## 4H-SiC, under uniaxial strain of -2% in the [0001] direction
GW (G₀W₀@PBE) results
calculated band gap: 3.1 eV
experiment: unstrained SiC (4H, P63mc): band gap = 3.26 eV (300 K)

## AlCrBr$_{6}$, 2D sheet
GGA-PBEsol results
calculated band gap: 1.8 eV

## RbOH in Cmcm, strained +1.5% in shear between [010] and [001]
HSE06@PBE results
calculated band gap: 4.9 eV

## Ga$_{3}$P$_{2}$As in P-4m2, +2.25% axial strain along [100] at fixed cross-section
PBE0@PBE results
calculated band gap: 2.5 eV

## Al$_{3}$B$_{3}$N$_{4}$P$_{2}$ in Amm2
HSE06@PBE results
calculated band gap: 1.6 eV

## Mo3Ru3P2 in Pm, at 2 GPa
GGA-PBEsol results
calculated band gap: 0.0 eV

## CuAu-I InAlAs$_{2}$, under uniaxial strain of +1.6% in the [110] direction
PBEsol+D3 results
calculated band gap: 0.7 eV

## RhPtPb4 in Cmme, +2% uniaxial strain along [100]
LDA results
calculated band gap: 0.0 eV

## Sn$_{2}$InCu$_{3}$Ag$_{2}$ in Pm
GGA-PBEsol results
calculated band gap: 0.0 eV

## AlIn$_{3}$N$_{4}$ in R3m
GGA-PBEsol results
remark: doubtful: the gap is so narrow that the bands may be crossed or inverted
calculated band gap: 0.1 eV

## GaY$_{3}$N$_{4}$ in R-3m, at the lattice parameters of Y$_{3}$ScN$_{4}$
GGA-PBEsol results
calculated band gap: 0.7 eV

## SnInAg$_{9}$Au in P4mm, under uniaxial strain of -1% in the [001] direction
r²SCAN results
calculated band gap: 0.0 eV

## rhombohedral TiBaO$_{3}$ in R3m, +2% equibiaxial strain in (0001)
GW (G₀W₀@LDA) results
calculated band gap: 4.2 eV
experiment: unstrained TiBaO3 (tetragonal, P4mm): band gap = 3.26 eV (298 K)

## Ca3WO6 in R-3, at 4 GPa
GLLB-SC results
calculated band gap: 5.8 eV
experiment: Ca3WO6 (P21/c) at ambient pressure: band gap = 3.6 eV (powder, diffuse reflectance)

## SrLa2HfO6 in P21/c, +1.2% shear strain between [001] and [010]
LDA results
calculated band gap: 4.4 eV

## SnCd$_{3}$Se$_{3}$Te in P3m1, at the lattice parameters of Cd$_{3}$ZnSe$_{3}$Te
HSE results
calculated band gap: 1.1 eV

## SnS2, sheet, on the lattice of WS2
HSE results
calculated band gap: 0.0 eV

## Ga$_{2}$AlInO$_{6}$ in Cm, +3.6% axial strain along [100] at fixed cross-section
GGA-PBEsol results
calculated band gap: 1.8 eV

## Nb$_{2}$Ta$_{2}$HfC$_{5}$ in Imm2
GGA-PBE results
calculated band gap: 0.0 eV

## Zn$_{3}$MgO$_{4}$ in P3m1, +2% equibiaxial strain in (0001)
GW (G₀W₀@PBE) results
calculated band gap: 2.6 eV
experiment: Mg0.25Zn0.75O (alloy, wurtzite, P63mc): band gap = 3.8 eV (film, 300 K, optical absorption)

## ruarsite (RuAsS) in P2$_{1}$/c
HSE results
calculated band gap: 1.7 eV
experiment: optical gap = 1.2 eV (arsenopyrite type, 298 K, approximate, diffuse reflectance)

## VW3Ge2Si6 in Cm
GGA-PBEsol results
calculated band gap: 0.0 eV

## SnSi$_{2}$ in P3m1
revPBE results
remark: doubtful: the gap is so narrow that the bands may be crossed or inverted
calculated band gap: 0.1 eV

## Co$_{4}$GeSi$_{3}$ in P2$_{1}$, under 2.5 GPa
GGA-PBE results
calculated band gap: 0.0 eV